* BaSr$_3$Zr$_4$O$_{12}$ (P-42m, no. 111), +1% (001) biaxial strain, out-of-plane dimension fixed: HSE06 calculated minimum direct band gap 5.068 eV
* MgC$_2$ (P4$_2$/mnm, no. 136), +1.5% biaxial strain parallel to (110): GW (G0W0 from r2SCAN) calculated minimum direct band gap 5.126 eV
* GaInPAs (Pmm2, no. 25): HSE06 calculated minimum direct band gap 1.129 eV
* SiO$_2$ (P6$_3$22, no. 182), ε_[1-100] = -3%, uniaxial: HSE06 (remark: doubtful: the cells may differ in a second way, such as a distortion that only some of them made, so their differences needn't come from the stated change) calculated minimum direct band gap 7.483 eV, m$_h$* (harmonic average over directions) 1.870 m₀; vs experiment: unstrained SiO2 (P42/mnm): optical gap = 8.75 eV (single crystal, 290 K, optical absorption threshold)
* Sc$_5$AgS$_8$ (F-43m, no. 216), +0.5% biaxial strain parallel to (111): revPBE0 calculated minimum direct band gap 3.191 eV
* GePBr (P6$_3$mc, no. 186), pressurized to 3 GPa: r2SCAN (remark: doubtful: the gap is so narrow that the bands may be crossed or inverted) calculated minimum direct band gap 0.979 eV
* C (C2/m, no. 12), ε_[100] = +1%, uniaxial: DSH calculated minimum direct band gap 6.487 eV; vs experiment: unstrained C (diamond, Fd-3m): smallest direct gap = 7.3 eV (Γ25'v to Γ15c)
* MgZnZr2P4O16 (C2/m): mBEEF calculated minimum direct band gap 4.178 eV
* Ba$_2$Sr$_2$Sb$_2$O (I4/mmm, no. 139): revTPSS calculated minimum direct band gap 0.582 eV
* C$_2$F$_4$ (P2$_1$/c, no. 14), pressurized to 2 GPa: evGW0@r2SCAN calculated minimum direct band gap 9.324 eV
* LiNi$_2$IO$_6$ (R3, no. 146): HSE06 calculated minimum direct band gap 3.893 eV, maximum spin magnetic moment on a single atom 1.726 μB
* LiYBr4 (P2/m), +1% uniaxial strain along [010]: HSE06+D3 calculated minimum direct band gap 4.349 eV, E$_{strain}$ 0.345 meV per atom, uniaxial stress (+ tensile, − compressive) 0.372 GPa
* WPb3S4Se4 (R3m): r2SCAN calculated minimum direct band gap 0.615 eV
* NaAg3HfTe4 (P-43m): r2SCAN calculated minimum direct band gap 2.467 eV
* CS2 (P42/mnm), +0.75% biaxial strain in the (001) plane: LDA calculated minimum direct band gap 2.539 eV
* Pb3HgSnS5 (R3m): r2SCANh calculated minimum direct band gap 0.875 eV